Crystal  Space group  System  Method  Remark  Volume [Å³ per atom]  experiment
Rb2Ra2SO2  C2/m  -  vdW-DF2  -  34.5  -
CdBi2Te2Se2  C2  -  DFT (PBEsol)  -  30.1  -
Ti2Se3Te  P-6m2  -  DFT (LDA)  -  21.6  -
Sn$_{3}$TiS$_{6}$Te$_{2}$  P3m1  -  HSE06+D3(BJ)  -  22.7  -
ZrY$_{4}$  I4/m  -  r2SCAN+D3(BJ)+SOC  -  29.9  -
Al$_{8}$Mg  I4/mmm  -  PBEsol+D3(BJ)  -  16.1  -
Al$_{4}$PNSb$_{2}$  Amm2  -  hybrid DFT (HSE06)  -  21.0  -
Sn$_{3}$ZrS$_{7}$Se  R3m  -  DFT (r2SCAN)  -  24.3  -
PtClBr$_{3}$  Cc  -  rVV10  -  26.9  -
selenium  C2/m  at a pressure of 4 GPa  DFT (LDA)  doubtful  20.8  Se (P21/c) at ambient pressure: volume 29.81 Å³/atom (299 K, diffraction)
Al$_{2}$Pd  Fm$\bar{3}$m  -  DFT (r2SCAN)  -  17.1  -
ordered CuInS$_{0.5}$Te$_{1.5}$  C2  -  hybrid DFT (HSE06)  -  28.1  -